Simulation summary

| Compound | Symmetry | Case | Functional | Remark | Result | measured |
|---|---|---|---|---|---|---|
| In$_2$GaAl$_3$P$_6$ | P3m1, no. 156 | neutral Al monovacancy (V$_{\mathrm{Al}}$) (site 2 of 3), 36-atom supercell | CAM-B3LYP | doubtful: the moment doesn't fit the electron count, so bands are partly filled on this k-mesh | calculated largest energy gap near the Fermi level 0.953 eV; calculated energy gap between occupied and unoccupied states 0.000 eV; net spin magnetic moment per cell 2 Bohr magnetons; maximum atom-resolved spin moment 0.294 Bohr magnetons | - |
| zinc aluminum selenide | I4$_1$/amd, no. 141 | - | HSE06 | - | calculated largest energy gap near the Fermi level 2.519 eV; calculated energy gap between occupied and unoccupied states 2.519 eV | ZnAl2Se4 (I-4): band gap 3.52 eV (13 K, optical energy gap) |
| two-layer pseudowollastonite (calcium metasilicate) | - | substitutional Cu impurity at the Ca site (Cu$_{\mathrm{Ca}}$) (site 2 of 2), sublattice concentration 1/6 | DD-r2SCANH | doubtful | calculated largest energy gap near the Fermi level 7.338 eV | - |
| β-TaNO | P2$_1$/c, no. 14 | substitutional Lu impurity at the Ta site (Lu$_{\mathrm{Ta}}$), 6.25% Lu doping | r2SCAN+rVV10 | - | calculated largest energy gap near the Fermi level 1.824 eV; calculated energy gap between occupied and unoccupied states 0.000 eV | undoped TaNO (P21/c): band gap 2.4 eV |
| Sr$_6$Sn$_2$O | P2$_1$/c, no. 14 | neutral O monovacancy (V$_{\mathrm{O}}$), 36-atom supercell | HISS | doubtful: the k-points may have missed a band edge, or a crossing of bands | calculated largest energy gap near the Fermi level 0.249 eV; calculated energy gap between occupied and unoccupied states 0.249 eV | - |
| Ga8As3Sb5 | Amm2 | neutral Ga-on-As antisite (site 2 of 2), 32-atom cell | r2SCAN+D3(BJ) | - | calculated largest energy gap near the Fermi level 0.339 eV; calculated energy gap between occupied and unoccupied states 0.000 eV | - |
| potassium niobate | Pm, no. 6 | substitutional As impurity at the Nb site (As$_{\mathrm{Nb}}$), sublattice concentration 1/8 | HSE06 | doubtful: the cells may differ in a second way, such as a distortion that only some of them made, so their differences needn't come from the stated change | calculated largest energy gap near the Fermi level 3.101 eV; calculated energy gap between occupied and unoccupied states 3.101 eV | - |
| BaMgS$_2$O$_8$ | R$\bar{3}$, no. 148 | substitutional vanadium impurity at the S site, 25% V doping | rMS-RPBEl | - | calculated largest energy gap near the Fermi level 3.632 eV; calculated energy gap between occupied and unoccupied states 0.000 eV | - |
| silica | C2/c, no. 15 | substitutional Nb impurity at the Si site (Nb$_{\mathrm{Si}}$) (site 1 of 2), sublattice concentration 1/18 | HSE06 | - | calculated largest energy gap near the Fermi level 4.067 eV; calculated energy gap between occupied and unoccupied states 2.731 eV; net spin magnetic moment per cell 1 Bohr magnetons; maximum atom-resolved spin moment 0.491 Bohr magnetons | undoped SiO2 (α-quartz, P3121): band gap 8.9 eV |
| Ni2SiO4 | Fd-3m | C substituting for O, 12.5% C | DD-PBE0 | - | calculated largest energy gap near the Fermi level 1.228 eV; calculated energy gap between occupied and unoccupied states 1.228 eV; net spin magnetic moment per cell 6 Bohr magnetons; maximum atom-resolved spin moment 1.675 Bohr magnetons | - |
| K$_2$CdSnS$_4$ | C2, no. 5 | - | rVV10 | - | calculated largest energy gap near the Fermi level 1.844 eV; calculated energy gap between occupied and unoccupied states 1.844 eV | K2CdSnS4 (monoclinic): band gap 2.2 eV |
| 3R-molybdenum disulfide | - | substitutional Rh impurity at the Mo site (Rh$_{\mathrm{Mo}}$), 5% Rh doping | HSE06+D3(BJ) | - | calculated largest energy gap near the Fermi level 0.884 eV; calculated energy gap between occupied and unoccupied states 0.884 eV; net spin magnetic moment per cell 3 Bohr magnetons; maximum atom-resolved spin moment 0.548 Bohr magnetons | - |
| ordered Ga$_{0.6}$Al$_{0.4}$Sb | C2, no. 5 | substitutional Ge impurity at the Al site (Ge$_{\mathrm{Al}}$), sublattice concentration 1/8 | LAK | - | calculated largest energy gap near the Fermi level 0.821 eV; calculated energy gap between occupied and unoccupied states 0.000 eV | Ga0.6Al0.4Sb (alloy, F-43m): band gap 1.16 eV (300 K, cast ingot, p-type 8.6e17 to 2.8e18 cm-3, optical) |
| ordered Ba$_{0.25}$Sr$_{0.75}$S | Cmmm, no. 65 | neutral S monovacancy (V$_{\mathrm{S}}$) (next to 2 Ba and 4 Sr), 48-atom supercell | r2SCAN+D3(BJ)-ATM | doubtful: the moment doesn't fit the electron count, so bands are partly filled on this k-mesh | calculated largest energy gap near the Fermi level 1.754 eV; calculated energy gap between occupied and unoccupied states 0.000 eV | - |
| RbPbSbCl$_6$ | P312, no. 149 | neutral Pb-on-Cl antisite defect (Pb$_{\mathrm{Cl}}$), 27-atom supercell | HSE06 | doubtful | calculated largest energy gap near the Fermi level 1.573 eV | - |
| magnesium indium selenide | P$\bar{4}$2m, no. 111 | neutral In-on-Mg antisite defect (In$_{\mathrm{Mg}}$), 28-atom supercell | HSE06 | - | calculated largest energy gap near the Fermi level 1.868 eV; calculated energy gap between occupied and unoccupied states 0.000 eV | - |